According to DFT (LDA), Cl2NbS2 (C2/m) (remark: doubtful) has a CBM effective mass of 0.75 m_e.

According to DFT-PBE, MgZn2O3 (C222) has an energy relative to the I-4m2 ordering of -1.764 meV/atom.

According to DFT-PBEsol, AgGaTe2 (R-3m) has a volume of 23.8 Å3/atom. When AgGaTe2 (I-42d) is measured, the volume is 29.51 Å³/atom (diffraction).

At the DFT-PBEsol level, AgInFe2Te4 (I-42m) (-0.75% biaxial strain in the (001) plane) shows a volume of 28.7 Å3/atom.

At the PET-OMAD-S (machine-learned potential) level, InN5Sc2Y2 (R3m) (uniaxial strain ε = -1.5% along [0001]) shows a volume of 12.5 Å3/atom.

At the DFT (LDA) level, Zn2TiMnO6 (P4/mmm) (remark: not the ground state) shows a calculated density of 5.405 g/cm3, an average nearest-neighbor distance of 1.966 angstrom, a unit-cell edge length a of 3.711 angstrom, a lattice constant c of 7.353 angstrom and an average Zn-site bond length (12 nearest neighbors) of 2.617 angstrom.

According to DFT-PBE, α-GaO4P (P3121) ((0001) biaxial strain, ε = +1%) has a volume of 13.8 Å3/atom. Experiment gives unstrained GaO4P (P3121) a volume of 12.74 Å³/atom (293 K, diffraction).

At the PET-OMat-S (machine-learned potential) level, zinc-blende CdS (F-43m) (+1% uniaxial strain along [001]) shows a volume of 26.2 Å3/atom. Experimentally, unstrained CdS (F-43m) has a volume of 24.81 Å³/atom (diffraction).